First-principles data

At the r²SCAN level, Co$_2$Lu$_3$Mg(001) surface in P4/mmm, No. 123 shows a surface energy of 0.92 J/m².
According to r2SCAN+rVV10, potassium chromite in P6$_3$/mmc, No. 194 has a bulk modulus of 133 GPa.
As measured, MoN (phase not stated) has a work function of 5.33 eV (capacitor top electrode material). According to PBEsol, the (10-11) surface of MoN in P63/mmc has a work function of 4.61 eV.
At the r²SCAN level, NiO$_6$Sr$_2$Ta in I4/m, No. 87 (face: (0 0 1)) shows a mean surface energy of the equilibrium shape of 1.22 J/m², a share of the equilibrium shape on its main form of face of 30 %, a flatness of the equilibrium shape of 1.02, an elongation of the equilibrium shape of 1, a sphericity of the equilibrium shape of 0.96 and a formation energy of a 5 nm particle of -2.636 eV per atom.
Experimentally, CoP2 (P21/c) has a band gap of 0.34 eV (powder, temperature dependence of resistivity). At the HSE06 level, cobalt diphosphide in P2$_1$/c, No. 14 shows a calculated least direct gap of 0.77 eV.
At the HSE06 level, Be$_{31}$CoO$_{32}$ in Fmm2, No. 42 shows a calculated band gap of 5.37 eV.
Experimentally, CeC2 (I4/mmm) has a formation enthalpy of -97.1 kJ/mol, or -0.335 eV/atom (tetragonal, 298 K). At the r²SCAN level, tetragonal cerium dicarbide in I4/mmm, No. 139 shows an energy of formation of -0.31 eV per atom.
At the r2SCAN+rVV10 level, NNbO$_2$Ra in P4/mmm, No. 123 shows a volume of 14.2 Å³ per atom.